First-principles data

cubic ZrPbO₃ was studied in DFT-LDA (remark: doubtful), where its hole mass (harmonic mean over directions) equals 1.536 m_e.
Within GGA-PBEsol, PtNiLa₂O₆ [C2/m, #12] (moments aligned ↑↑↓) is found to have a mean distance to the nearest neighbour of 2.081 Å.
CoFe₃ [Immm, #71] (+4.5% (010) biaxial strain) was studied in GGA-PBEsol, where its density of states within about 0.2 eV of the Fermi level equals 0.513 states/eV per atom, its mean Fermi velocity equals 4.481 10⁵ m/s, its spin polarisation near the Fermi level equals -21.14 %, its largest spin moment on one atom equals 2.710 μB, its energy relative to the unstrained cell equals 47.96 meV/atom and its mean in-plane stress, positive in tension equals 14.03 GPa.
Within r2SCAN meta-GGA, PuRuB4 [Cmmm] (+3% uniaxial strain along [010]) (remark: not the ground state) is found to have a volume of 10.5 Å³/atom.
Ir₃Fe [Pm-3m, #221] (+0.75% (111) biaxial strain) was studied in MACE-MPA-0 (machine-learned potential), where its volume equals 14.2 Å³/atom.
Ga₂Au₂Ce [I4/mmm, #139] was studied in GGA-PBEsol, where its density equals 11.39 g/cm³, its mean distance to the nearest neighbour equals 2.658 Å, its lattice constant a equals 4.404 Å, its lattice constant c equals 10.13 Å and its mean distance from the Ga site to its 5 nearest neighbours equals 2.539 Å.
FrCs2Ag3Sb2 [R-3m] was studied in r2SCAN meta-GGA, where its elastic constant C13 equals 13.02 GPa, its elastic constant C33 equals 33.03 GPa, its elastic constant C44 equals 9.50 GPa, its Poisson's ratio (Hill average) equals 0.320, its longitudinal speed of sound in a polycrystal equals 2.191 km/s and its transverse speed of sound in a polycrystal equals 1.126 km/s.
Within r2SCAN meta-GGA, Sn2Sb2Te3S2 [Cm] (-3% biaxial strain in the (100) plane) is found to have a calculated band gap of 0.00 eV.
FePb2C6As6 [P-31m] was studied in PBEsol+DMFT, where its calculated band gap equals 0.00 eV.
Within HSE06 hybrid DFT, CdSnMg₂Se₄ [C2/m, #12] is found to have a volume of 22.8 Å³/atom.
Within GGA-PBEsol, Mg2AgAl [P63/mmc] is found to have a density of states within about 0.2 eV of the Fermi level of 0.296 states/eV per atom.
Within optB86b-vdW, hexagonal La2O2S [P-3m1] (+3% biaxial strain in the (0001) plane) is found to have an energy relative to the unstrained cell of 18.14 meV/atom and a mean in-plane stress, positive in tension of 4.774 GPa.
Zr2N2Te [Immm] was studied in GGA-PBEsol, where its lowest optical phonon at the zone centre (negative if imaginary) equals 22.30 cm⁻¹, its onset of strong absorption (10 per μm) equals 2.198 eV, its reflectance at 589 nm equals 38.42 %, its refractive index at 589 nm equals 4.240, its extinction coefficient at 589 nm equals 0.286 and its refractive index at 193 nm equals 2.193.
Pd2Pb [P63/mmc] (+2% biaxial strain in the (0001) plane, other dimensions held) was studied in GGA-PBEsol (remark: doubtful: the average over energy may be far from the value at the Fermi level itself, and can even change the other way), where its density of states within about 0.2 eV of the Fermi level equals 0.516 states/eV per atom.
Within GGA-PBEsol, VMnCoS₄ [Cm, #8] (magnetic moments in a 120° spiral) is found to have a volume of 13.3 Å³/atom.
Within GGA-PBEsol, Bi₂Sr₂O₇ [C2/m, #12] (lattice parameters set to Ba₂Bi₂O₇ values) is found to have a hole mass (harmonic mean over directions) of 2.622 m_e and a median energy of the optical transitions of 4.033 eV.
Pt₃TeS₃Se₂ [P3m1, #156] (-2% (0001) biaxial strain) was studied in OFR2, where its density of states within about 0.2 eV of the Fermi level equals 0.130 states/eV per atom.
Within HSE06 hybrid DFT, GaAlCo₂Fe₂Ti₂ [P-4m2, #115] is found to have a calculated band gap of 1.23 eV.
BiInAg₄ [F-43m, #216] was studied in TM, where its volume equals 20.2 Å³/atom.
Within HSE06 hybrid DFT, NaP3O4Br2 [Amm2] is found to have a calculated smallest direct gap of 2.110 eV and a hole mass (harmonic mean over directions) of 0.699 m_e.
Within PET-OMAD-S (machine-learned potential), Bi₂Ca₂Sr₂Se [I4/mmm, #139] is found to have a bulk modulus of 33 GPa.
Within PBEsol+D3, chalcopyrite MgSiP₂ is found to have a hole mass (harmonic mean over directions) of 0.345 m_e.
Within PBE0, TiZrO₄ [Pmmm, #47] (-1.2% strain applied along the [010] axis) is found to have a calculated band gap of 4.18 eV. Experimentally, unstrained TiZrO4 (alloy, Pbcn) has a band gap of 3.65 eV (diffuse reflectance at room temperature).
Pb6Zn4Se4TeS5 [Pm] was studied in GGA-PBEsol, where its mean electron effective mass equals 0.21 m_e.